* Na$_3$UPu$_2$S$_6$ in C2/m: r²SCAN volume 23.9 Å^3/atom
* Mg$_2$Co$_2$Ga in Immm: r²SCAN volume 15.4 Å^3/atom
* Sc$_4$Zn in I4/mmm: r²SCAN volume 22.7 Å^3/atom
* Ca$_2$Rh$_3$PdSb$_4$ in P-4m2: r²SCAN volume 21.6 Å^3/atom
* HfTa2Fe9 in R-3m: r²SCAN volume 13.4 Å^3/atom
* Bi$_6$Ti$_3$MoO$_{18}$ in P1: r²SCAN volume 13.1 Å^3/atom
* Rb$_3$H$_3$As$_2$O$_8$ in P1: r²SCAN volume 15.3 Å^3/atom
* Bi$_2$InNbO$_7$ in Imma: r²SCAN volume 13.8 Å^3/atom
* SrCuSb in I41md: r²SCAN+rVV10 volume 25.9 Å^3/atom
* C$_4$H$_{12}$F$_2$Ga$_2$N$_2$O$_8$P$_2$ in P-1: r²SCAN+rVV10 volume 8.4 Å^3/atom; vs measured: volume 8.72 Å³/atom (293 K, diffraction)
* BaAgSn$_3$ in I4mm: r²SCAN volume 29.0 Å^3/atom
* C$_6$H$_4$BF$_3$O$_2$ in P-1: r²SCAN+rVV10 volume 9.9 Å^3/atom; vs measured: volume 10.63 Å³/atom (100 K, diffraction)
* Ba$_2$LaGeSe$_5$ in Cmc2$_1$: r²SCAN+rVV10 volume 30.7 Å^3/atom
* Zn$_2$In$_2$Ga$_3$ in C2/m: r²SCAN volume 19.5 Å^3/atom
* Sm$_3$TbO$_6$ in R-3: r²SCAN volume 16.1 Å^3/atom
* GaPuF$_6$ in Fm-3m: r²SCAN+U volume 18.3 Å^3/atom